Simulation summary

According to r²SCAN, FeRu4Si5 (R-3m) has a volume of 12 Å³/atom.

At the r2SCAN+rVV10 level, NaNiGe (P4/nmm) shows a volume of 18 Å³/atom.

According to r²SCAN, RbIr2Si2 (I4/mmm) has a volume of 22 Å³/atom.

According to r2SCAN+U, BaGd2NiO5 (Immm) has a volume of 14 Å³/atom. When it is measured, the volume is 14.07 Å³/atom (diffraction).

At the r²SCAN level, rhodium germanide (P6/mmm) (no spin) shows a volume of 16 Å³/atom. Experimentally, RhGe (Pnma) has a volume of 15.01 Å³/atom (diffraction).

According to r²SCAN, LaRh (P63/mmc) has a volume of 25 Å³/atom.

At the r²SCAN level, BaCu (P63/mmc) shows a volume of 36 Å³/atom.

At the r2SCAN+rVV10 level, BaSnPoO6 (P312) shows a volume of 17 Å³/atom.

According to GGA-PBE, AcRu2Si2 (I4/mmm) has a volume of 19 Å³/atom.

At the GGA-PBEsol level, silver selenate (Fd-3m) shows a volume of 13 Å³/atom. In experiments on Ag2SeO4 (Fddd), the volume is 14.60 Å³/atom (diffraction).

At the HSE level, Be3Te2Se (Cmc21) shows a volume of 20 Å³/atom.

At the r2SCAN+rVV10 level, beta-copper(I) tetraiodomercurate(II) shows a volume of 32 Å³/atom. Measurements on it find a volume of 32.45 Å³/atom (diffraction).

According to r2SCAN+U, potassium ferrate(V) (Fmm2) has a volume of 17 Å³/atom. In the lab, K3FeO4 (Pnma) shows a volume of 17.15 Å³/atom (diffraction).

According to r²SCAN, LuU2Zr2C5 (R-3m) has a volume of 15 Å³/atom.

At the r²SCAN level, magnesium pyrophosphate (P21/c) shows a volume of 11 Å³/atom. Experiment gives Mg2P2O7 (C2/m) a volume of 10.69 Å³/atom (diffraction).

According to GGA-PBE, Ba4La2Bi3 (Fmmm) has a volume of 42 Å³/atom.